crystal, space group, system, observed, method, remark, atomic volume [Å³ per atom]
Cr8Ta, "I4/mmm, No. 139", -, -, r2SCAN, -, 12.0
FeAcSrO4, "I4mm, No. 107", parallel spins, -, PBEsol, -, 13.5
C26H18N4Ni, Cmc21, at 1 GPa, "C26H18N4Ni (Cmc21) at ambient pressure: volume = 9.38 Å³/atom (150 K, diffraction)", rVV10, -, 8.7
ZrRb2Br5Cl, "I4mm, No. 107", -, -, PET-OMAD-S (machine-learned potential), -, 32.6
Cr3B4, "Immm, No. 71", under an applied pressure of 8 GPa, Cr3B4 (Immm) at ambient pressure: volume = 8.20 Å³/atom (diffraction), PBEsol, -, 7.6
GaY3O6, "Cmc21, No. 36", +0.8% axial strain in the [100] direction, -, PBEsol, -, 13.1
In5Ag8Ni, "Amm2, No. 38", under an applied pressure of 5 GPa, -, r2SCAN, -, 17.7
Sc4Sb2SiP, "P-3m1, No. 164", -, -, r2SCAN, -, 22.4
CZTS, "I-4, No. 82", -1.2% axial strain in the [110] direction, "unstrained Cu2ZnSnS4 (I-4): volume = 20.02 Å³/atom (293 K, diffraction)", PBEsol, -, 19.4
CuCd8, "C2/m, No. 12", -, -, PBEsol, -, 20.1
RhTa, "Pmma, No. 51", -, -, HSEsol, -, 15.2
NiCo2, "P-3m1, No. 164", -, -, MACE-MPA-0 (machine-learned potential), -, 10.9
RuPN, P21/c, -, -, PET-OMat-S (machine-learned potential), -, 11.8
Sn2RbTlO3, "R-3m, No. 166", -, -, MACE-MPA-0 (machine-learned potential), -, 24.4
Pd2Co5Pt3, "P3m1, No. 156", -, -, r2SCAN, -, 13.4
C10H24Cu2N4O8, "P-1, No. 2", under an applied pressure of 2 GPa, "C10H24Cu2N4O8 (P-1) at ambient pressure: volume = 8.57 Å³/atom (123 K, diffraction)", r²SCAN+D3(BJ), not the ground state, 7.6